First-principles data

| Formula | Space group | measured | Method | Formation energy [eV per atom] |
|---|---|---|---|---|
| RbSbB₆O₁₂ | #148 | - | r²SCAN+rVV10 | -2.39 |
| NiYbH₃ | #221 | - | r²SCAN | -0.55 |
| TiCaN₂ | #194 | - | r²SCAN+rVV10 | -1.66 |
| SbTeI | #12 | formation enthalpy -55.9 kJ/mol (at 298 K, by electromotive force measurements) | rev-vdW-DF2 | -0.23 |
| NbSCl | #160 | - | r²SCAN+D4 | -1.46 |
| Ba4Nb2O9 | P63/m | - | r²SCAN+rVV10 | -3.20 |
| HgCuLuSe₃ | #186 | - | GGA-PBE | -0.81 |
| Mg₃Ho₅P₅S₂ | #156 | - | r²SCAN | -1.63 |
| ZnCuNi | #25 | - | r²SCAN | -0.14 |
| K2LiAlH3F3 | R3m | - | r²SCAN | -1.92 |
| HfNaSeS | #166 | - | r²SCAN+rVV10 | -1.56 |
| CsAgH2 | I4/mcm | - | r²SCAN+rVV10 | -0.12 |
| LiSbS₂ | #141 | - | HSE | -0.68 |
| Ti₂Li₂O₅ | #37 | - | r²SCAN | -2.94 |
| TaHgO₃ | #162 | - | r²SCAN+D4 | -2.25 |
| CdMg₂ | #139 | - | r²SCAN | -0.06 |